First-principles data

compound & space group & functional & smallest direct gap of the r2SCAN band structure underlying the model [eV] & experiment \\
\hline
ZnAl$_{2}$Se$_{4}$ & Fd-3m & DFT-r2SCAN & 2.18 & ZnAl2Se4 (I-4): band gap = 3.52 eV (at 13 K, by optical spectroscopy, on a single crystal) \\
KBaInSb2 & Ima2 & DFT-r2SCAN & 0.95 & - \\
β-LiAsSe$_{2}$ & - & DFT-r2SCAN & 1.18 & optical gap = 1.06 eV (at an unstated temperature) \\
Ge$_{2}$SCl$_{2}$ & Cmcm & DFT-r2SCAN & 0.74 & - \\
spinel CdSc$_{2}$Se$_{4}$ & - & DFT-r2SCAN & 0.88 & - \\
Na2ZnSiSe4 & I-4 & DFT-r2SCAN & 2.87 & - \\
defect chalcopyrite CdGa$_{2}$Se$_{4}$ & I-4 & DFT-r2SCAN & 1.95 & smallest direct gap = 2.43 eV (direct, optical absorption) \\
Ba2CdAs2 & Cmc21 & DFT-r2SCAN & 0.78 & - \\
wurtzite-kesterite Cu$_{2}$ZnSnS$_{4}$ & - & DFT-r2SCAN & 0.51 & - \\
Li$_{2}$HgGeSe$_{4}$ & I-42m & DFT-r2SCAN & 1.40 & Li2HgGeSe4 (orthorhombic, Pmn21): band gap = 2.27 eV \\
Rb3GeS3 & C2/m & DFT-r2SCAN & 2.84 & - \\
wulfenite (PbMoO4) & I41/a & DFT-r2SCAN & 3.03 & - \\
CsCuSnS3 & P2221 & DFT-r2SCAN & 1.02 & - \\
Cu$_{2}$GaAlTe$_{4}$ & I-4 & DFT-r2SCAN & 1.07 & Cu2GaAlTe4 (alloy, I-42d): band gap = 1.45 eV (nanostructure) \\
Ca2SnS3 & P-3m1 & DFT-r2SCAN & 1.97 & - \\
2H-MoSeS & - & DFT-r2SCAN & 1.60 & - \\